First-principles data

At the r²SCAN+rVV10 level, CoPt₂NiGe₄ (Pm, monoclinic) (remark: doubtful: it includes the strain energy of another functional's geometry) shows a formation energy per atom of -0.38 eV/atom. At the r²SCAN+SOC level, Sr₃Sn₂O₇ (I4/mmm, tetragonal) shows an average electron effective mass of 0.34 m0. According to DFT (LDA), CoNi₃Ge₂Si₂ (Pm, monoclinic) ((010) plane strained biaxially by -0.8%) has a DOS within ~0.2 eV of EF of 0.310 states/eV per atom. Measurements on HfSiO4 (I41/amd) find a volume of 10.73 Å³/atom (diffraction). At the DFT (r2SCAN) level, HfSiO₄ (P3̄m1, trigonal) shows a V/N of 22.2 Å³/atom. At the DFT-PBEsol level, InGaAs2 (P3m1) shows a unit cell dimension a of 4.142 Å, a lattice parameter c of 6.850 Å, a density of 5.456 g cm⁻³ and a mean distance to the closest neighbouring atom of 2.503 Å. According to WC, Mn2Co4InAl (R-3m) has a DOS within ~0.2 eV of EF of 0.705 states/eV per atom, a degree of spin polarisation around EF of 50.32 % and a largest atomic spin magnetic moment of 2.756 μB. According to PET-OMAD-S (machine-learned potential), Cu2PdSn (P21/m) (-0.5% biaxial strain in the (001) plane) has an E_strain of 0.324 meV/atom and a mean biaxial stress (tension positive) of -0.703 GPa. At the DFT-PBEsol level, ScSn₂NbO₆ (P4/mmm, tetragonal) (remark: doubtful) shows an average electron effective mass of 0.42 m0. According to DFT (LDA), MoSSe (P6̄m2, hexagonal) ((0001) plane strained biaxially by +2%) has a V/N of 18.6 Å³/atom. At the SevenNet-l3i5 (machine-learned potential) level, Pb3Zr2SnO9 (Amm2) shows a V/N of 14.9 Å³/atom. According to SevenNet-l3i5 (machine-learned potential), Mn₂AuZn (P4/mmm, tetragonal) (remark: doubtful: it relaxed to a cell whose proportions differ from the given one's by over 8%) has a V/N of 15.7 Å³/atom. At the DFT (LDA) level, MoSiC₂ (P3m1, trigonal) ((101̄0) plane strained biaxially by +1.6%) shows a calculated energy band gap of 0.00 eV. According to DFT-PBE, ordered Ta₀.₅Nb₀.₅N (P6̄m2, hexagonal) has a bulk modulus K of 327 GPa. As measured, ZnMn2O4 (I41/amd) has a volume of 10.80 Å³/atom (diffraction). At the SevenNet-0 (machine-learned potential) level, ZnMn₂O₄ (I4₁/a, tetragonal) (remark: not the ground state) shows a V/N of 11.2 Å³/atom. Experimentally, OsSe2 (Pa-3) has a volume of 17.52 Å³/atom (diffraction). According to DFT (r2SCAN), OsSe₂ (Pnnm, orthorhombic) has a V/N of 18.6 Å³/atom. According to DFT (r2SCAN), Ge5Si2C3 (Cm) (at 4 GPa) has a V/N of 13.6 Å³/atom. According to GFN1-xTB (tight binding), ordered Sn₀.₁₂₅Si₀.₈₇₅ (P3m1, trigonal) has a lowest q = 0 optical phonon frequency ν_opt (minus sign if imaginary) of 45.70 1/cm. According to LDA (VWN), a 2D sheet of CrSe₂ (ΔL/L0 = +4% along the in-plane direction orthogonal to a shortest lattice vector, other dimensions clamped) has a DOS within ~0.2 eV of EF of 0.836 states/eV per atom, a degree of spin polarisation around EF of 87.41 % and a largest atomic spin magnetic moment of 2.337 μB. At the PET-OMAD-S (machine-learned potential) level, Zn₂AsH (P4/mmm, tetragonal) (remark: without LO-TO splitting) shows a top zone-centre optical mode of 645 1/cm. At the DFT-PBEsol level, Fe₃Li₃Se₄ (Cm, monoclinic) ((001) plane strained biaxially by -1.5%) shows a V/N of 17.4 Å³/atom. According to DFT-PBE, La₃TiAl₂O₉ (P4/mmm, tetragonal) (uniaxial strain ε = +1% along [110]) has a DOS within ~0.4 eV of EF of 0.205 states/eV per atom, a degree of spin polarisation around EF of 30.01 %, a largest atomic spin magnetic moment of 0.515 μB, an E_strain of 0.858 meV/atom and a σ_uniaxial (tensile > 0) of 2.523 GPa. At the DFT-PBE level, ordered PbZr₀.₅Ti₀.₅O₃ (P4mm, tetragonal) ((100) plane strained biaxially by -2.4%) shows a hole effective mass mh* harmonically averaged over directions of 0.513 m0, an E_strain of 8.046 meV/atom and a mean biaxial stress (tension positive) of -3.734 GPa. According to DFT-PBEsol, Ta₂NbC₃ (P3̄m1, trigonal) has a V/N of 11.0 Å³/atom. According to DFT-PBEsol, MgZnO2 (Cm) (at 3 GPa) has a unit cell dimension a of 11.60 Å, a cell length b of 3.249 Å, a lattice parameter c of 5.571 Å, a density of 4.367 g cm⁻³, a mean distance to the closest neighbouring atom of 1.952 Å and a min. Zn–1NN distance of 1.947 Å.